First-principles data

crystal & symmetry & functional & result & measured \\
\hline
columbite NiNb2O6 & - & B3LYP & a-axis lattice constant 14.161 angstrom; unit-cell edge length b 5.761 angstrom; lattice parameter c 5.062 angstrom & a = 14.023, b = 5.677, c = 5.018 Å (columbite, orthorhombic, 300 K, Pbcn setting, powder XRD, on the paper's own axes) \\
perovskite KCoF3 & - & r2SCAN+U & a-axis lattice constant 4.064 angstrom & a = 4.07 Å \\
orthorhombic CrB & - & PBE & a-axis lattice constant 2.926 angstrom; unit-cell edge length b 7.838 angstrom; lattice parameter c 2.914 angstrom & a = 2.967, b = 7.868, c = 2.931 Å (Guinier-Hägg X-ray diffraction, on the paper's own axes) \\
Ni3Sn4 intermetallic & C2/m & AM05 & a-axis lattice constant 12.079 angstrom; unit-cell edge length b 4.036 angstrom; lattice parameter c 5.184 angstrom; β 105.49 degrees & a = 12.214, b = 4.06, c = 5.219 Å (diffraction, on the paper's own axes) \\
Cd1 Cu1 O6 Se2 & P2_1/c & BEEF-vdW & a-axis lattice constant 7.547 angstrom; unit-cell edge length b 11.412 angstrom; lattice parameter c 7.443 angstrom; β 95.18 degrees & - \\
Heusler Co2TiSn & Fm-3m & optB86b-vdW & a-axis lattice constant 6.042 angstrom & a = 6.06 Å (diffraction) \\
monoclinic KClO3 & - & B3LYP & a-axis lattice constant 4.684 angstrom; unit-cell edge length b 5.754 angstrom; lattice parameter c 7.402 angstrom; β 110.25 degrees & a = 4.657, b = 5.591, c = 7.099 Å (single crystal, single-crystal X-ray diffraction, on the paper's own axes) \\
cesium copper niobium selenide Cs2CuNbSe4 & Fddd & r2SCAN+rVV10 & a-axis lattice constant 5.773 angstrom; unit-cell edge length b 14.454 angstrom; lattice parameter c 25.259 angstrom & a = 5.804, b = 14.486, c = 25.418 Å (293 K, diffraction, on the paper's own axes) \\
La2MgTiO6 & P21/c & r²SCAN & a-axis lattice constant 5.569 angstrom; unit-cell edge length b 5.599 angstrom; lattice parameter c 9.642 angstrom; β 125.20 degrees & a = 5.564 Å (powder XRD, on the paper's own axes) \\
chalcopyrite ZnSnAs2 & - & r²SCAN & a-axis lattice constant 5.864 angstrom; lattice parameter c 11.765 angstrom & a = 5.851, c = 11.704 Å (chalcopyrite, 298 K) \\
hexagonal Pd2Ge & - & HSE06 & a-axis lattice constant 6.595 angstrom; lattice parameter c 3.575 angstrom & a = 6.712, c = 3.408 Å (Fe2P type) \\
chalcopyrite CuInTe2 & - & HSE06 & a-axis lattice constant 6.248 angstrom; lattice parameter c 12.533 angstrom & a = 6.195, c = 12.418 Å (chalcopyrite) \\